* Th3Cd5 [Cmcm, #63]: PBEsol (remark: without LO-TO splitting) highest optical phonon frequency at Γ 146 1/cm
* YPbPS [P4/mmm, #123], +2.4% biaxial strain in the (001) plane: SevenNet-0 (machine-learned potential) lowest Γ-point phonon frequency excluding acoustic modes (imaginary reported as negative) 27.61 1/cm
* Fe3Co2Ni7 [Pmmm, #47]: EAM (force field) bulk elastic modulus 160 GPa
* CsFeGe3O8 [C2, #5]: PBE+U highest spin moment of any atom 4.250 Bohr magnetons
* dihafnium sulfide [P6_3/mmc, #194], -2.4% biaxial strain in the (0001) plane: SevenNet-l3i5 (machine-learned potential) volume per atom 19.0 A^3/atom
* 21R-carborundum, +1.6% biaxial strain in the (0001) plane, other dimensions held: GFN1-xTB (tight binding) calculated bandgap 2.14 eV [observed: unstrained SiC (21R, R3m): band gap 2.86 eV (4.2 K, indirect, exciton gap (exciton binding energy not added))]
* MnSnO4 [Cmmm, #65]: PBE lowest Γ-point phonon frequency excluding acoustic modes (imaginary reported as negative) 88.56 1/cm
* Ti3GeO8 [Cmmm, #65], +2.4% biaxial strain in the (010) plane: GFN1-xTB (tight binding) (remark: doubtful) electron band mass 1.71 m_0
* Ti3SiO8 [Cmmm], +2.4% shear strain between [010] and [100]: PBEsol (remark: doubtful) electron band mass 1.09 m_0
* IrMn [P4/mmm, #123]: PBEsol (remark: not the ground state) volume per atom 12.4 A^3/atom [observed: volume 13.53 Å³/atom (diffraction)]
* CaTi2SnO6 [P4/mmm, #123]: MACE-MPA-0 (machine-learned potential) bulk elastic modulus 184 GPa
* ScGe2SbTe5 [P3m1, #156], at 1 GPa: HSE06 (remark: doubtful: the step to a band edge, which was taken from another method's bands, may not hold here) calculated bandgap 0.56 eV
* Ag2As2S3Te3 [Cm, #8]: PBE calculated bandgap 0.00 eV
* gallium mononitride [P6_3/mmc, #194]: PBE formation energy per atom 0.15 eV/atom [observed: GaN (P63mc): formation enthalpy -130 kJ/mol, or -0.67 eV per atom (a quantity whose measured values have been debated)]
* HfZr2TiO8 [Pm, #6], -1.2% biaxial strain in the (001) plane: PET-MAD-S 1.6 (machine-learned potential) volume per atom 11.2 A^3/atom
* aluminium [Im-3m, #229]: PBEsol DOS at the Fermi level 0.415 states/eV per atom, average Fermi velocity 16.42 10⁵ m/s, energy relative to fcc 104.2 meV/atom
* Hf3TiN4 [Pmm2, #25], -0.75% uniaxial strain along [001]: vdW-DF (remark: doubtful) density of states within about 0.2 eV of the Fermi energy 0.290 states/eV per atom
* CsK2MnF6 [I4/mmm, #139]: PBE+U highest spin moment of any atom 3.820 Bohr magnetons
* Pd2Ge [P6_3/mmc, #194], at 6 GPa: PBE volume per atom 14.8 A^3/atom
* HfZrS4 [Pmmn, #59]: r2SCAN (remark: doubtful: it includes the strain energy of another functional's geometry) formation energy per atom -1.55 eV/atom
* carbon [Fd-3m, #227], -0.5% uniaxial strain along [110]: PBEsol (remark: without LO-TO splitting) highest optical phonon frequency at Γ 1319 1/cm [observed: unstrained C (diamond, Fd-3m): highest zone-centre phonon 1331 cm⁻¹ (Raman)]
* Ni3Pd [P-6m2, #187]: WC net magnetic moment μ 0.59 μB/atom [observed: Ni0.75Pd0.25 (alloy, Fm-3m): saturation moment per atom 0.59 μB]
* In2GaAlO6 [Cm, #8], +0.75% uniaxial strain along [010]: LDA longest O–neighbour distance in the first coordination sphere 2.170 Å, mean transverse strain ε_trans -0.114 %
* Pb3Ti2ZrO9 [P4/mmm, #123]: PBEsol theoretical density 8.219 g cm⁻³, mean nearest-neighbour (NN) spacing 2.128 Å, a 4.017 Å, unit-cell edge length c 11.93 Å, mean bond length between the Zr site and its 6 nearest neighbours 2.046 Å